| Compound | Symmetry | Case | Method | Remark | Result | observed |
|---|---|---|---|---|---|---|
| PbSn3Cu2 | Pn-3m | - | PET-OMat-S (machine-learned potential) | - | V/N 23.5 Å^3/atom | - |
| SrZrO3 | Pmc21 | - | SevenNet-0 (machine-learned potential) | - | ΔEf -3.26 eV/atom | SrZrO3 (Pnma): formation enthalpy -422.6 kcal/mol (298 K) |
| GaSiSn2Bi2 | Pm | - | MS-B86bl | - | DOS near EF (about ±0.4 eV) 0.499 states/eV per atom | - |
| CoSc | Pm-3m | (110) slab, 10.9 Å slab | LDA | doubtful: it includes the strain energy of another functional's geometry | surface energy σ 2.10 J/m2 | - |
| NbMnNiGa | F-43m | - | GGA-PBEsol | - | V/N 12.9 Å^3/atom | - |
| NbS2H | R3m | sheet, 1 layer | r2SCAN+D3(BJ) | - | ionization energy 6.94 eV | - |
| Be2LiNaP2 | P-3m1 | (11-20) slab, 9.1 Å slab | PBEsol+D3(BJ) | - | ionization energy 4.62 eV | - |
| zirconium trisulphide | P2_1/m | - | HSE06 | - | computed width of the largest electronic gap close to EF 1.980 eV; computed E_LUMO − E_HOMO 1.980 eV | optical gap 2.17 eV (monoclinic, single crystal, optical transmission) |
| Zn8S4Se3Te | Pmm2 | neutral Se vacancy defect (site 1 of 2), cell size N_atoms = 32 | GGA-PBEsol | - | computed width of the largest electronic gap close to EF 1.026 eV; computed E_LUMO − E_HOMO 1.026 eV | - |
| CaSb | R3m | Pb substituting for Sb (site 2 of 2), 1 in 16 | HSE06 | - | computed E_LUMO − E_HOMO 0.000 eV | - |
| SnPt7Pd | Imm2 | - | optPBE-vdW | - | ΔEf -0.15 eV/atom | - |
| Ru2ScKO6 | Imm2 | (100) slab, 5.6 Å slab | HSE06 | doubtful: it includes the strain energy of another functional's geometry | surface energy σ 0.54 J/m2 | - |
| Sn3GeRuP4 | P1 | - | GGA-PBEsol | - | ΔEf -0.17 eV/atom | - |
| RuLa2Ca | C2/m | - | HSE12 | - | DOS near EF (about ±0.2 eV) 0.526 states/eV per atom | - |
| Ga3AlMn16Ti4 | P-43m | - | r²SCAN | doubtful: the cells may be in different spin or electronic states, so their differences needn't come from the stated change | DOS near EF (about ±0.4 eV) 0.997 states/eV per atom | - |
| Nb2SnReSe8 | Cm | - | rev-vdW-DF2 | - | D_calc 6.885 g/cm³; nearest-neighbor distance averaged over all atoms 2.585 Å; unit-cell edge length a 12.84 Å; lattice constant b 3.428 Å; length of lattice vector c 12.51 Å; conventional-cell β 100.5 degrees | - |
| Sc5AsSe4 | Immm | - | GGA-PBEsol | - | V/N 19.7 Å^3/atom | - |
| NiZr6Si5 | P-1 | dopants far apart | SOGGA | doubtful: it includes the strain energy of another functional's geometry | pair interaction energy (negative = attractive) 0.126 eV | - |
| cadmium(II) telluride | C2 | - | GGA-PBEsol | - | V/N 30.3 Å^3/atom | CdTe (F-43m): volume 34.01 Å³/atom (diffraction) |
| Rh3Cu7 | C2/m | (110) surface, 14.1 Å film | r2SCAN+D3(BJ)-ATM | - | DOS near EF (about ±0.2 eV) 0.935 states/eV per atom | - |
| AuBaO2 | R-3m | (11-20) slab, 4.2 Å slab | BEEF-vdW | - | DOS near EF (about ±0.2 eV) 1.750 states/eV per atom | - |
| Mo5S6Se4 | Cm | sheet, 2 layers | rVV10 | - | computed direct gap Eg,dir 1.399 eV | - |
| Ga3NiSc3Ge2 | P-62m | (10-10) slab, 11.4 Å slab | LDA | - | computed electronic band gap 0.00 eV | - |
| Cu2NiCo4 | R3m | (11-20) slab, 3.7 Å slab | r²SCAN | doubtful | spin polarization near the Fermi level -60.86 % | - |
| trithorium tetranitride | R-3m | neutral Th vacancy defect (4-fold site), nitrogen-rich, 28 atoms/cell | SOGGA | - | formation energy 6.93 eV | - |
| NiCaCN | P4/nmm | (100) slab, 10.3 Å slab | GGA-PBEsol | - | computed electronic band gap 0.00 eV | - |
| Mg14InBi | P4/mmm | neutral Mg vacancy (site 1 of 5), 32-atom cell | HSEsol | - | DOS near EF (about ±0.4 eV) 0.340 states/eV per atom | - |
| Sc8As3Te3Se | R-3m | neutral Se on the As site, pure-element reservoirs, 30-atom supercell | HSE06 | doubtful: it includes the strain energy of another functional's geometry | formation energy -0.09 eV | - |
| Ag5MgCa | I-4m2 | - | HSE12s | - | computed electronic band gap 0.00 eV | - |
| Cs2AgPbBr6 | I4/m | - | GGA-PBEsol | - | D_calc 5.119 g/cm³; nearest-neighbor distance averaged over all atoms 2.962 Å; unit-cell edge length a 7.864 Å; length of lattice vector c 11.12 Å; average distance between Br and its 2 nearest neighbours 2.781 Å | - |
| CsCl-type cobalt monosilicide | - | - | r2SCAN+SOC | - | DOS near EF (about ±0.4 eV) 0.510 states/eV per atom; largest local spin magnetic moment μ_spin 0.936 Bohr magnetons; largest magnitude of the atomic orbital moment μL 0.017 Bohr magnetons | - |
| B8 baria | - | O-site As, 1 of 24 replaced | r2SCAN+rVV10 | - | M_tot per cell 1 Bohr magnetons; largest local spin magnetic moment μ_spin 0.578 Bohr magnetons | - |